* As2 Ba2 Sc1 in Ibam, orthorhombic: r²SCAN shear elastic modulus 17 GPa, Young's modulus E 44 GPa
* Mn5Fe5Ga2 in C2/m: r²SCAN magnetic moment per atom 1.86 μ_B/atom
* As1 Bi1 In2 in P-4m2, tetragonal: r²SCAN+rVV10 (remark: only rough, in a semimetal) ratio of the second-largest to the largest principal plasma energy 1
* Ga4 La1 Mg2 in Immm, orthorhombic: r²SCAN average volume per atom 21.9 Å^3/atom
* Cr1 Fe3 O8 Zn2(11-23) slab in R-3m, rhombohedral: r²SCAN+U (remark: may be polar) surface energy 1.49 J m-2
* rock-salt BaTe in Fm-3m, cubic: perturbation theory (r²SCAN) high-frequency dielectric constant ε∞ used in the AMSET calculation 5.3
* ternary skutterudite Ge3Ir2S3: r²SCAN electronic part of the relative permittivity (εel) 11.99
* K3 O4 V1 in I-42m, tetragonal: r²SCAN magnetic moment per atom 0.00 μ_B/atom
* Heusler Co2HfSn: r²SCAN magnetic moment per atom 0.50 μ_B/atom; vs observed: net moment 0.502 μB/atom (or 2.15 when corrected for impurity phases, extrapolated to 0 K, by SQUID magnetometry, on an arc-melted, annealed sample)
* Cu2 In2 S3 Se1 in C2, monoclinic: Boltzmann equation in the hybrid HSE06 proportion of lattice thermal conductivity due to interband phonon tunnelling at 300 K (Boltzmann transport, HSE06) 1.60 %, κ_lat anisotropy (most conductive over least conductive direction) at T = 300 K in HSE06 1.25, HSE06 lattice thermal conductivity along the least conductive direction at 300 K 6.25 W/(m·K), average frequency-normalised phonon broadening at 300 K at the HSE06 level 2.7 %, HSE06-BTE ⟨κl⟩ at 300 K 6.89 W/(m·K)
* Ag1 In5 Te8 in P-42m, tetragonal: HSE06 magnetic moment per atom 0.00 μ_B/atom
* ordered Mg0.5Cd0.5Se in P-4m2, tetragonal: r²SCAN+rVV10 highest piezoelectric coupling k² for thickness-longitudinal vibration 1.2 %, maximum longitudinal piezoelectric strain coefficient 5.8 pC/N, maximum longitudinal piezoelectric stress coefficient 0.27 C/m2, maximum e31,f 0.26 C/m2, piezoelectric voltage coefficient g33 along the direction of its maximum 79.8 mV m/N, max. harvester FoM e31,f²/ε 1.0 GPa
* B2 RhAl in Pm-3m, cubic: r²SCAN E_form -1.17 eV per atom; vs observed: formation enthalpy -212.7 kJ/mol (powder, direct synthesis calorimetry)
* Cu1 O4 Ru1 in P2/c, monoclinic: r²SCAN, with independent particles imaginary refractive index k of the film at 248 nm 1.25, real part of the film's complex refractive index at 248 nm 1.88
* C4 Ca1 Cr4(110) slab in I4/m, tetragonal: r²SCAN WF 2.07 eV
* B1 Ni1 Rh1(012) slab in Pnma, orthorhombic, no spin: r²SCAN surface energy 2.35 J m-2